Computed values

| Formula | Space group | Case | Theory | Formation enthalpy [eV atom⁻¹] | measured |
|---|---|---|---|---|---|
| VMnRu2 | Fm-3m, No. 225 | - | DFT-r2SCAN | -0.3 | - |
| lithium iron orthosilicate | P2_1, No. 4 | - | r2SCAN+U | -2.5 | - |
| Li2B4O7 | Pmn21 | - | DFT-r2SCAN | -2.5 | Li2B4O7 (I41cd): formation enthalpy -804 kcal/mol (298 K) |
| Mn3Pd2O8 | C2/m | - | DFT-PBE | -1.2 | - |
| VRe5B3 | C222, No. 21 | treated as non-magnetic | DFT-r2SCAN | -0.4 | - |
| LuInS3 | P6_3mc, No. 186 | - | r2SCAN+rVV10 | -1.5 | - |
| Na2GeN2 | C2/c | - | r2SCAN+rVV10 | -0.3 | - |
| ordered Zr0.5Ti0.5NI | Pmm2, No. 25 | - | r2SCAN+rVV10 | -1.5 | - |
| RaTiO3 | Pm-3m | - | r2SCANh | -3.3 | - |
| Cs2LiYI6 | Fm-3m, No. 225 | - | r2SCAN+rVV10 | -1.7 | - |
| Li2AgAuO4 | P42/mnm | - | DFT-r2SCAN | -1.0 | - |
| yttrium iron garnet | Ia-3d, No. 230 | - | r2SCAN+U | -2.6 | formation enthalpy -2.58 eV/atom (cubic garnet, powder, 298 K, oxide melt drop solution calorimetry) |